compound & space group & case & method & volume [Å³/atom] & lab value \\
\hline
tetragonal HfH$_{2}$ & - & (001) in-plane biaxial strain of +0.8% & r²SCAN & 8.7 & unstrained HfH2 (I4/mmm): volume 8.77 Å³/atom (diffraction) \\
Al2 Ga1 In1 N4 & I-4, #82 & - & LDA & 11.6 & - \\
CaAlSiH & P3m1 & - & PBEsol & 16.7 & - \\
hexagonal La$_{2}$O$_{2}$S & - & under 4 GPa pressure & PBE & 19.4 & La2O2S (P-3m1) at ambient pressure: volume 19.70 Å³/atom (diffraction) \\
CaCAs2 & R-3m & - & PET-OMat-S (machine-learned potential) & 30.9 & - \\
LiInSe2 & R-3m & - & PBE & 22.1 & - \\
antifluorite Li$_{2}$O & - & (001) in-plane biaxial strain of -3% & PBE+D3 & 7.5 & unstrained Li2O (Fm-3m): volume 8.19 Å³/atom (diffraction) \\
rock-salt TiC & - & under 12 GPa pressure & PBE & 9.8 & TiC (Fm-3m) at ambient pressure: volume 10.13 Å³/atom (diffraction) \\
orthorhombic InI & Cmcm, #63 & - & revPBE & 41.5 & volume 37.35 Å³/atom (diffraction) \\
cubic Li$_{2}$PtIn & F$\bar{4}$3m, #216 & - & revTPSS & 15.5 & - \\
cubic LaPb$_{3}$ & Pm$\bar{3}$m, #221 & under 4 GPa pressure & PET-OMAD-S (machine-learned potential) & 27.4 & LaPb3 (Pm-3m) at ambient pressure: volume 30.16 Å³/atom (diffraction) \\
monoclinic B$_{2}$NP & Cm, #8 & - & PBE+D3(BJ) & 9.6 & - \\
cubic Ge$_{5}$C$_{3}$ & P$\bar{4}$3m, #215 & - & r²SCAN & 14.5 & - \\
rhombohedral ScAlN$_{2}$ & R$\bar{3}$m, #166 & (0001) in-plane biaxial strain of -2.4% & SevenNet-l3i5 (machine-learned potential) & 9.6 & - \\
3C-Ag & - & under 9 GPa pressure & r²SCAN & 16.1 & Ag (Fm-3m) at ambient pressure: volume 17.06 Å³/atom (diffraction) \\
cubic B$_{4}$Sb$_{3}$P & P$\bar{4}$3m, #215 & - & LDA & 15.7 & - \\
CdHg2S3 & I-4m2 & - & PBEsol & 25.3 & - \\
NbSiC2 & P-4m2 & - & PBE & 12.5 & - \\
antifluorite Li2Se & Fm-3m & - & PET-OMAD-S (machine-learned potential) & 17.5 & volume 18.05 Å³/atom (diffraction) \\
NbIn & I41/amd & - & PET-MAD-S 1.6 (machine-learned potential) & 19.7 & - \\
orthorhombic AgAl$_{3}$ & Cmmm, #65 & - & EAM (force field) & 16.7 & - \\
TaNb & Pm-3m & - & PBE & 18.2 & - \\
rhombohedral NaNCO & R3m, #160 & - & PBEsol & 14.1 & volume 13.93 Å³/atom (diffraction) \\
β-Sn & - & (001) in-plane biaxial strain of +3% & SevenNet-0 (machine-learned potential) & 29.9 & unstrained Sn (I41/amd): volume 27.06 Å³/atom (298 K, diffraction) \\